crystal & symmetry & system & method & remark & result & measured \\
\hline
HfN4TiZr2 & Pmm2 & - & DFT (PBEsol) & - & volume 11 Å³/atom & - \\
BaSrHfZrO6 & F-43m & - & SevenNet-0 (machine-learned potential) & - & volume 15 Å³/atom & - \\
cubic perovskite PbSnO3 & Pm-3m & - & GLLB-SC & - & theoretical smallest direct gap 4.128 eV & PbSnO3 (Fd-3m): band gap = 2.8 eV (powder, UV-vis diffuse reflectance) \\
AgAlCoPt & F-43m & - & DFT (PBEsol) & - & mean Fermi velocity 3.228 10⁵ m/s; spin polarisation near the Fermi level -45.10 % & - \\
FeRu & P4/mmm & -1% uniaxial strain along [100] & DFT (PBE) & doubtful; without LO-TO splitting & highest zone-center phonon frequency 166 cm-1 & - \\
InAlO3 & P63/mmc & +1% uniaxial strain along [0001], other dimensions held & DFT (PBEsol) & - & energy relative to the unstrained cell 0.901 meV/atom; uniaxial stress, positive in tension 3.098 GPa & - \\
ordered W0.5Mo0.5S2 & - & freestanding sheet, +0.8% uniaxial strain along a shortest lattice vector & GFN1-xTB (tight binding) & - & energy relative to the unstrained cell 0.574 meV/atom; uniaxial stress, positive in tension 0.742 N/m & - \\
NbSi2V & Cmmm & - & DFT (PBE) & - & volume 14 Å³/atom & - \\
CdPb3Cu2O6 & P4mm & - & rev-vdW-DF2 & - & density of states within about 0.4 eV of the Fermi level 0.257 states/eV per atom; spin polarisation near the Fermi level -3.18 % & - \\
Lu4O12Ti3 & R-3 & - & optB88-vdW & - & mean electron effective mass 1.37 m_e & - \\
As2Ga3Sb & Imm2 & on the lattice of In3As2Sb & DFT (PBE) & - & mean distance to the nearest neighbour 2.697 Å; mean distance from the Ga site to its 4 nearest neighbours 2.746 Å & - \\
ordered Sn0.75Ge0.25O2 & C2/m & -1.5% biaxial strain in the (001) plane & HSE06@PBE & - & theoretical band gap 2.9 eV & - \\